Calculated properties

PET-OMat-S+D3(BJ) (machine-learned potential) predicts that tetragonal MgZnO2 (No. 123) ((001) biaxial strain, ε = +3%) has a volume of 10.0 Å³ per atom.
DFT-PBE gives tetragonal Au3Ag3Sn2 (No. 99) (pressure: 10 GPa) a volume of 18.1 Å³ per atom.
PET-OMat-S (machine-learned potential) gives rhombohedral InGaPAs (No. 160) ((0001) biaxial strain, ε = +0.5%) a volume of 25.3 Å³ per atom.
DFT (LDA) gives hexagonal SnGe (No. 186) (pressure: 6 GPa) a volume of 25.3 Å³ per atom.
MACE-MPA-0 (machine-learned potential) gives TiSiO4 (R-3m) a volume of 20.6 Å³ per atom.
DFT-PBE gives monoclinic HfZrO4 (hafnium zirconate) (No. 7) a volume of 11.8 Å³ per atom.
PET-OMat-S (machine-learned potential) predicts that trigonal Ti2NbN3 (No. 164) ((0001) biaxial strain, ε = -1.5%) has a volume of 9.9 Å³ per atom.
DFT (LDA) gives trigonal BeCdNCl (No. 156) (pressure: 10 GPa) a volume of 14.4 Å³ per atom.
PBE+D3 gives Cd2ZnSe3 (P3m1) a volume of 26.5 Å³ per atom.
r2SCAN+D3(BJ)-ATM predicts that rhombohedral Li5NCl2 (No. 166) (-1.5% [1-100] uniaxial strain) has a volume of 13.1 Å³ per atom.
DFT-PBE predicts that monoclinic KScZn2F8 (No. 8) has a volume of 14.4 Å³ per atom.
DFT-PBE gives tetragonal Mg6Zn2PN (No. 123) a volume of 19.6 Å³ per atom.
GFN1-xTB (tight binding) gives CoNi2Si6 (Immm) (at 2.5 GPa) a volume of 14.1 Å³ per atom.
DFT-PBEsol predicts that trigonal Ce2YScO6 (No. 156) has a volume of 13.5 Å³ per atom.
PET-OMat-S (machine-learned potential) gives Cu2ZnSnS4 (I-4) (-0.8% biaxial strain in the (001) plane) a volume of 20.2 Å³ per atom. In experiments on unstrained Cu2ZnSnS4 (I-4), the volume is 20.02 Å³/atom (293 K, diffraction).
DFT-PBE predicts that MoCo2 (Fd-3m) (remark: doubtful) has a volume of 12.1 Å³ per atom.
DFT-PBEsol gives layered LiCoO2 (R-3m) (+4.5% uniaxial strain along [0001]) a volume of 8.1 Å³ per atom. Experiment gives unstrained LiCoO2 (R-3m) a volume of 8.06 Å³/atom (diffraction).
DFT-PBE gives Bi2MnAlO6 (P4/mmm) (at 8 GPa) a volume of 10.9 Å³ per atom.
DFT-PBE gives hexagonal Li9Sn4 (No. 194) a volume of 19.2 Å³ per atom.
PET-OMAD-S (machine-learned potential) gives MoNb7N8 (Pmmm) a volume of 10.4 Å³ per atom.
DFT-PBEsol gives monoclinic Ni3Al4 (No. 12) a volume of 14.0 Å³ per atom.
CHGNet 0.3.0 (machine-learned potential) predicts that rhombohedral YZrTe2 (No. 166) (pressure: 6 GPa) has a volume of 24.7 Å³ per atom.
rigid-ion Morse (force field) predicts that orthorhombic GeSi3O8 (No. 47) has a volume of 8.6 Å³ per atom.
CHGNet 0.3.0 (machine-learned potential) predicts that trigonal Zr3TaAl2C2 (No. 156) has a volume of 16.5 Å³ per atom.
DFT (LDA) gives monoclinic GeBiSbTe4 (No. 3) ((001) biaxial strain, ε = +1.2%) a volume of 32.1 Å³ per atom.
MACE-MPA-0 (machine-learned potential) gives wurtzite beryllium monosulfide (No. 186) a volume of 14.7 Å³ per atom.
MACE-MPA-0 (machine-learned potential) gives monoclinic barium bismuth oxide (No. 12) ((010) biaxial strain, ε = -1.2%) a volume of 17.0 Å³ per atom. Measurements on unstrained BaBiO3 (C2/m) find a volume of 16.35 Å³/atom (diffraction).
SevenNet-0 (machine-learned potential) gives cubic Au4InSb (No. 216) (pressure: 4 GPa) a volume of 20.5 Å³ per atom.
DFT (LDA) predicts that stannite Cu2CdGeSe4 (I-42m) (-3.6% biaxial strain in the (001) plane) has a volume of 21.6 Å³ per atom.
DFT-PBE predicts that Al2GaAs3 (I-4m2) has a volume of 23.6 Å³ per atom.
CHGNet 0.3.0 (machine-learned potential) predicts that tetragonal SnO2 (tin(IV) oxide) (No. 137) has a volume of 11.9 Å³ per atom. When SnO2 (P42/mnm) is measured, the volume is 11.92 Å³/atom (diffraction).
PW91 gives tetragonal SnPbSe2 (No. 123) a volume of 28.9 Å³ per atom.